Task: estimate the DFT-PBE result for Ta2NbC3 in C2/m, no. 12 (Immm ordering).
Answer: volume 11.2 Å³ per atom

Task: estimate the PET-MAD-S 1.6 (machine-learned potential) result for In3Te4 in Fd-3m, no. 227.
Answer: volume 34.4 Å³ per atom

Task: estimate the GFN1-xTB (tight binding) result for ordered Ge0.25Si0.75 in R3m, no. 160 (+2% isotropic strain within the (0001) plane).
Answer: volume 23.2 Å³ per atom

Q: What does SevenNet-l3i5 (machine-learned potential) give for HfZrTi2O8 in Pm (+1.6% biaxial strain in the (001) plane)?
A: The volume is 19.3 Å³ per atom.

Task: estimate the PBE+D3(BJ) result for TiPt2Se6 in P-3m1, no. 164.
Answer: volume 20.5 Å³ per atom

Task: estimate the MACE-MPA-0 (machine-learned potential) result for LiNiZn2 in Fm-3m, no. 225.
Answer: volume 12.8 Å³ per atom

Q: What does DFT-PBE give for Zr3NbC4 in R-3m, no. 166 (-1.2% [1-100] uniaxial strain)?
A: The volume is 12.5 Å³ per atom.

Task: estimate the DFT-PBEsol result for ordered Sn1.5Ge0.5SiN4 in Pm, no. 6.
Answer: volume 13.4 Å³ per atom

Task: estimate the Stillinger-Weber (force field) result for ordered Cd0.5Hg0.5Se0.5Te0.5 in R3m, no. 160.
Answer: volume 30.7 Å³ per atom

Task: estimate the DFT-PBEsol result for Ge in Cmcm.
Answer: volume 25.0 Å³ per atom
Measurements on Ge (Fd-3m) find a volume of 22.64 Å³/atom (298 K, diffraction).

Q: What does SevenNet-0 (machine-learned potential) give for HfSn2SiO8 in Pmmm, no. 47 (+1% isotropic strain within the (001) plane)?
A: The volume is 11.7 Å³ per atom.

Q: What does RPBE give for L12 NiAu3?
A: The volume is 16.9 Å³ per atom.